Ni6GeSi (P4/mmm), Al substituting for Ni (next to 8 Ni and 4 Si), 4.17% Al by PBEsol -> unit-cell edge length a 3.523 Å, c lattice constant 6.940 Å, mean dopant–neighbour distance over the 12 closest atoms 2.482 Å, relative change in volume per atom 1.073 %
germanium(II) telluride, slab model of the (11-20) surface, about 13 Å thick, with Pb for the outermost Ge by PBE -> average distance from each atom to its closest neighbor 2.911 Å, thickness between the outermost atoms 11.09 Å, distance from a substituent to the closest unsubstituted atom of the slab 3.025 Å
WGeSi (Cm) by PBEsol -> heat of formation -0.22 eV atom⁻¹
IrLaGe3 (I4mm), Sb-for-Ge substitution (5-fold site), 1 in 15 by PBE -> substitutional energy 0.45 eV
GaS (R-3m), sheet, 3 layers by PBE+D3 -> electron affinity 3.57 eV
NaBiS2 (Fdd2), (100) surface, 9.9 Å film by PW91 -> calculated smallest valence-to-conduction band gap at the same k-point 1.026 eV; vs observed: NaBiS2 (alloy, Fm-3m): band gap = 1.4 eV (nanostructure, optical absorption)
TiSi2, (001) film, about 7 Å thick, with Mo for the outermost Si by PBEsol -> workfunction 4.78 eV
ZnMg3O4(11-20) (R-3m), 4.5 Å film by HSE06 -> calculated band gap 2.08 eV
SnSi3Ge4 (P-43m) by PBEsol -> polycrystalline shear modulus in the Voigt-Reuss-Hill approximation 47.52 GPa, polycrystalline Young's modulus (Hill) 117.1 GPa, energy relative to the composition-weighted average of SiGe and SnGe in their F-43m forms 34.21 meV atom⁻¹, Hill-averaged Poisson ratio 0.232, hardness (Vickers, empirical estimate) 7.175 GPa, polycrystalline longitudinal elastic wave velocity v_l 5.531 km/s
3C-carborundum (F-43m), Sb-for-Si substitution, 1 in 16 by PBE (remark: doubtful: the moment doesn't fit the electron count, so bands are partly filled on this k-mesh) -> cell spin magnetic moment 0.756 μB, maximum spin magnetic moment on a single atom 0.016 μB
NbBiCs4Cl12 (R-3m) by HSE06@PBE -> calculated band gap 1.88 eV
SiGe (P3m1), neutral Cu interstitial, 32-atom cell, Ge-rich by vdW-DF-C09 (remark: doubtful: it includes the strain energy of another functional's geometry) -> formation energy E_f 1.67 eV
Pd4Te5Se3 (R3) by r2SCAN -> density ρ 7.756 g/cc, average distance from each atom to its closest neighbor 2.664 Å, unit-cell edge length a 9.233 Å, c lattice constant 11.31 Å, mean interatomic distance between tellurium and its 4 nearest neighbouring atoms 2.725 Å, mean interatomic distance between selenium and its 4 nearest neighbouring atoms 2.683 Å
Sn2TiS2Se4 (P3m1) by optB88-vdW (remark: doubtful: it includes the strain energy of another functional's geometry) -> heat of formation -0.65 eV atom⁻¹
Al2Ga2P3Cl3, slab model of the (100) surface, about 10 Å thick (on the ordered crystal's own axes), with As for the outermost P by PBE -> calculated band gap 1.34 eV
Zn2SSe (P63mc), Ga substituting for Zn (next to 1 S and 3 Se), 1 in 16 by PET-OMat-S (machine-learned potential) -> substitutional energy 0.91 eV